ordered HgTe₀.₂Se₀.₈ (P3m1) by PBEsol -> ρ_calc 8.02 g/cm3, E_hull (compound itself excluded from the hull) 16 meV per atom, DOS at the Fermi level 0.04 per eV per atom
Pd₃₂RhFe₃₁ (I4/mmm) by r2SCAN -> volume 13.7 A^3/atom
NiHgCs₂Cl₆ (I4/mmm) by r2SCAN+rVV10 -> elastic shear modulus 17 GPa, E 46 GPa
KTl(CN)4 (I41/a) by r2SCAN+rVV10 -> bulk modulus K 14 GPa
CoSi4 (I4/mmm), interstitial F by r2SCAN (remark: with a doubt in its output) -> Eb of one added F atom 2.06 eV
GaLuO₃ (P6₃cm) by r2SCAN+rVV10 -> ρ_calc 8.31 g/cm3, E_hull (compound itself excluded from the hull) 13 meV per atom, cohesive energy (E_coh) 6.29 eV atom⁻¹ [measured: GaLuO3 (phase not stated): density 8.8 g/cm³]
ordered Sn₀.₁₂₅Ge₀.₈₇₅Te(112̄0) surface (R3m) by r2SCAN+rVV10 -> γ_surf 0.46 J/m²
Ba7Sr8MnO16 (C2/m) by r2SCAN -> ρ_calc 5.50 g/cm3, E_hull (compound itself excluded from the hull) 83 meV per atom, cohesive energy (E_coh) 5.16 eV atom⁻¹
WTaB₂(111) surface (Amm2) by the study of adsorption in HSE06+D4 (starting from r2SCAN's structures) -> O* adsorption energy ΔE_ads (hybrid DFT, HSE06+D4) -1.10 eV
Pd₂NdSi (Pnma) by r2SCAN -> ρ_calc 8.64 g/cm3, E_hull (compound itself excluded from the hull) 0 meV per atom, DOS at the Fermi level 0.40 per eV per atom
alpha-tin tungstate, palladium at an interstitial site (Pdᵢ) by r2SCAN, against HSE06's band edges -> donor level below the CBM 0.82 eV, deepest defect transition level, from the nearer of the VBM and CBM 0.99 eV
ZnBa₂S₃ (Pnma) by HSE06 -> computed energy band gap 2.91 eV [measured: band gap 3.18 eV (powder, optical absorption spectrum)]
MoTiCu₆Se₈ (P4̄2m) by r2SCANh -> volume 22.0 A^3/atom
SrGeO₃ (strontium germanate) (P2₁2₁2₁), (001) face by HSE06, as a correction to r2SCAN -> HSE06 depth of the valence band maximum below the vacuum level 7.09 eV, HSE06 electron affinity 1.67 eV
Ga₄Zn₇Y₃ (C2/m), hydrogen at an interstitial site (Hᵢ) by r2SCAN -> Eb of one added H atom -0.15 eV, relaxation volume Ω_rel of an interstitial hydrogen atom 1.6 Å3, total magnetic moment of the cell with one extra H atom relative to the pristine cell 0.00 μ_B
CrSe2 (P-3m1) by optB86b-vdW -> ρ_calc 5.85 g/cm3, E_hull (compound itself excluded from the hull) 26 meV per atom, DOS at the Fermi level 0.57 per eV per atom
Mg₅BaGe₂ (Immm) by r2SCAN -> computed energy band gap 0.00 eV
ReWTi₂ (Fm3̄m) by r2SCAN -> elastic shear modulus 41 GPa, E 115 GPa
Ca₁₀Si₃O₂₄S₃F₂ (P6̄) by an estimate of Ce³⁺'s light (r2SCAN+U ΔSCF and a learned potential's force constants) -> estimated Ce³⁺ Stokes shift 0.98 eV, predicted full width at half maximum of each of the two Ce³⁺ emission sub-bands at 300 K 396 meV
Ba8Nb7O24 (P-3m1), (0001) surface by PET-MAD, on structures that it relaxed and DFT didn't (remark: on (0001), C next to Nb, H to O) -> machine-learned force field (MLFF) energy of side-by-side CH₄ dissociation products at MLFF-optimized geometries 2.25 eV
skutterudite cobalt triphosphide(100) surface by PET-MAD -> MLIP molecular adsorption energy of CH₄ (MLIP-relaxed structures) -0.10 eV
pyrochlore calcium pyrotantalate by r2SCAN+rVV10 -> ρ_calc 6.53 g/cm3, E_hull (compound itself excluded from the hull) 15 meV per atom, cohesive energy (E_coh) 7.06 eV atom⁻¹
ZnCo₂Si (Fm3̄m) by PBEsol -> ρ_calc 8.21 g/cm3, E_hull (compound itself excluded from the hull) 39 meV per atom, DOS at the Fermi level 0.57 per eV per atom
RhNi₇Si₁₆ (Fm3̄m) by r2SCAN -> elastic shear modulus 57 GPa, E 153 GPa